| Compound | Symmetry | Case | Functional | Remark | Result | lab value |
|---|---|---|---|---|---|---|
| Hf3ZrN4 | Pm-3m | - | DFT-PBEsol | - | ρ 12.39 g cm⁻³; ⟨d_NN⟩ 2.253 Å; unit-cell parameter a 4.506 Å; mean Zr-site bond distance (CN = 6) 2.253 Å | - |
| manganese phosphorus trisulfide | C2/m | under uniaxial strain of +0.75% in the [010] direction | r2SCAN+rVV10 | - | longest S–X distance (X = first-shell neighbor) 2.027 Å; average transverse strain -0.152 % | - |
| ZrTi4N5 | Immm | +1% (001) biaxial strain | DFT-r2SCAN | - | average DOS within approximately ±0.2 eV of the Fermi level 0.426 states/eV per atom; strain-induced change in total energy 3.323 meV atom⁻¹; direction-averaged in-plane stress σ_ip (positive for tension) 5.565 GPa | - |
| TiSi | Cmmm | -0.8% uniaxial strain along [001] | LDA (VWN) | - | average DOS within approximately ±0.2 eV of the Fermi level 0.609 states/eV per atom | - |
| BiRuLa2O6 | R3 | - | DFT-PBE | doubtful: the cell's symmetry or starting geometry may have kept it from a lower structure | volume per atom 15.2 Å3/atom | - |
| SnSiGe2 | P3m1 | under uniaxial strain of +1.2% in the [11-20] direction | DFT-PBE | - | strain-induced change in total energy 1.157 meV atom⁻¹; uniaxial stress (tension positive) 1.163 GPa | - |
| B2NP | P-6m2 | - | HSE06@PBE | - | theoretical bandgap energy 0.68 eV | - |
| InAlSb2 | P-4m2 | -2.25% (001) biaxial strain | DFT-PBE | - | volume per atom 32.3 Å3/atom | - |
| WSnS4 | P-6m2 | - | SevenNet-l3i5+D3(BJ) (machine-learned potential) | - | G_H 27.38 GPa; isotropic Young's modulus in the Voigt–Reuss–Hill (VRH) scheme 70.92 GPa; C11 163.0 GPa; C12 73.83 GPa; C13 16.54 GPa; C33 62.82 GPa | - |
| Hg2SSe | P-4m2 | - | PET-MAD-S 1.6 (machine-learned potential) | without LO-TO splitting | highest optical phonon frequency at Γ 217 cm^-1 | - |
| FeCo9 | P-6m2 | at 3 GPa | DFT (LDA) | - | average DOS within approximately ±0.2 eV of the Fermi level 1.017 states/eV per atom; electron spin polarization in an energy window around E_F -45.72 %; maximum spin magnetic moment on a single atom 2.114 Bohr magnetons | - |
| Eu3Ir4Ge4 | I-43m | - | PBE+U | - | ΔH_f -0.64 eV atom⁻¹ | - |
| HfZrN2 | P4/mmm | at 9 GPa | DFT-PBE | - | average DOS within approximately ±0.2 eV of the Fermi level 0.297 states/eV per atom; average Fermi velocity 10.36 10⁵ m/s | - |
| Tl3Ga3Se5Te | Cm | - | PET-OMAD-S+D3(BJ) (machine-learned potential) | - | incompressibility 34 GPa | - |
| Ir2CrO6 | P42/mnm | - | PBE+U | - | net magnetization 0.26 Bohr magnetons per atom | - |
| MoV3O8 | Cm | at 3 GPa | DFT (LDA) | - | average DOS within approximately ±0.4 eV of the Fermi level 0.423 states/eV per atom | - |
| Sb2Se2Te | R-3m | -1% biaxial strain in the (0001) plane | PET-MAD-S 1.6+D3(BJ) (machine-learned potential) | - | volume per atom 28.5 Å3/atom | unstrained Sb2Se2Te (R3m): volume = 28.79 Å³/atom (diffraction) |
| Pb3SnTi2O9 | P4mm | - | DFT-PBE | - | incompressibility 68 GPa | - |
| HZO | P-4m2 | (001)-plane biaxial strain: +3%, cell clamped out of plane | HSE06@PBE | - | theoretical bandgap energy 5.76 eV | - |
| Mo3FeN4 | P2/m | under uniaxial strain of +3% in the [010] direction | MACE-MPA-0 (machine-learned potential) | - | volume per atom 9.7 Å3/atom | - |
| TaMoAs2Cl2 | P-6m2 | - | PBE+D3(BJ) | - | ΔH_f -0.43 eV atom⁻¹ | - |
| bismuth thiophosphate | I-4 | in the InPS4 lattice | DFT (LDA) | - | C11 56.12 GPa; C12 40.70 GPa; C13 39.63 GPa; C33 32.98 GPa | - |
| Sr2ZrSnO6 | P4/mmm | - | DFT-PBE | - | ΔH_f -2.74 eV atom⁻¹ | - |
| Ba3Cu3SiGe2 | R32 | - | SevenNet-0 (machine-learned potential) | - | incompressibility 41 GPa | - |
| LuMn2Si2 | I4/mmm | - | WC | - | net magnetization 0.71 Bohr magnetons per atom | - |
| Sb2STe2 | R3m | - | PBE+D3(BJ) | - | directionally averaged hole effective mass (harmonic mean) 0.181 m_0; G_H 25.26 GPa; isotropic Young's modulus in the Voigt–Reuss–Hill (VRH) scheme 63.01 GPa; C11 85.48 GPa; C12 26.37 GPa | - |
| TiSiC2 | P63mc | +3% uniaxial strain along [0001] | LAK | - | volume per atom 12.2 Å3/atom | - |
| TaSi5C3Ge3 | P3m1 | - | WC | - | theoretical bandgap energy 0.00 eV | - |
| KRbVF6 | F-43m | - | DFT-PBEsol | - | volume per atom 20.3 Å3/atom | - |
| CoNi | P2/m | - | DFT-PBEsol | - | net magnetization 1.12 Bohr magnetons per atom | CoNi (alloy, Fm-3m): saturation moment per atom = 1.235 μB (magnetic induction) |
| RuNbO4 | Cmmm | under uniaxial strain of +1.2% in the [100] direction | DFT (LDA) | - | longest Ru–X distance (X = first-shell neighbor) 1.986 Å; average transverse strain -0.258 % | - |
| alpha-titanium | P63/mmc | -1% (0001) biaxial strain | DFT-PBE | - | average DOS within approximately ±0.2 eV of the Fermi level 1.087 states/eV per atom; average Fermi velocity 2.708 10⁵ m/s; strain-induced change in total energy 2.716 meV atom⁻¹; direction-averaged in-plane stress σ_ip (positive for tension) -2.000 GPa | - |